We ran DFT (r2SCAN) on K2Na(O2)2 (#72) and found that its ρ is 2.62 g/cm³, its formation energy with respect to competing phases is -6 meV/atom and its cohesive energy is 3.10 eV atom⁻¹.

We ran DFT (r2SCAN) on La5Cu6 (#65) (remark: the magnetic order is undecided) and found that its net spin moment is 0.1 μ_B/atom.

When monoclinic lithium sulfate is calculated with diffusion Monte Carlo on cohesion (with LDA's fixed nodes), the diffusion Monte Carlo cohesive energy is 4.50 eV atom⁻¹.

We ran DFT (r2SCAN) on antiperovskite Rb3AuO (Pm-3m) and found that its average volume per atom is 33 Å³ per atom. As measured, it has a volume of 33.29 Å³/atom (diffraction).

When Mg8PdPt2 (Immm) is calculated with DFT (r2SCAN), the modulus of rigidity is 32 GPa and the Young's modulus of elasticity is 84 GPa.

When BaCo2Al9 (#191) is calculated with DFT (r2SCAN), the modulus of rigidity is 70 GPa and the Young's modulus of elasticity is 167 GPa.

We ran r2SCAN+rVV10 on a LiBeAs(001) slab (#129) and found that its E_vac − E_VBM is 3.3 eV.

We ran DFT (r2SCAN) on a TiAu4(231) slab (#87) and found that its surface energy γ is 1.3 J/m².